{"compound": "Ta", "space_group": "Im-3m", "system": "-0.5% biaxial strain in the (111) plane", "experiment": "unstrained Ta (Im-3m): volume 18.06 Å³/atom (diffraction)", "method": "PET-MAD-S 1.6 (machine-learned potential)", "volume [Å³ per atom]": 18.0}
{"compound": "Fe2Te3", "space_group": "R-3", "method": "SevenNet-0 (machine-learned potential)", "elastic constant C44 [GPa]": 36.53, "Poisson's ratio (Hill average)": 0.338, "longitudinal speed of sound in a polycrystal [km/s]": 3.821, "transverse speed of sound in a polycrystal [km/s]": 1.890, "elastic Debye temperature [K]": 229.8}
{"compound": "CaAu2GeS2Se2", "space_group": "C2", "method": "r2SCAN+D3(BJ)", "computed smallest direct gap [eV]": 1.472}
{"compound": "Pt5Cu", "space_group": "P-62m", "method": "SevenNet-l3i5 (machine-learned potential)", "bulk modulus [GPa]": 206}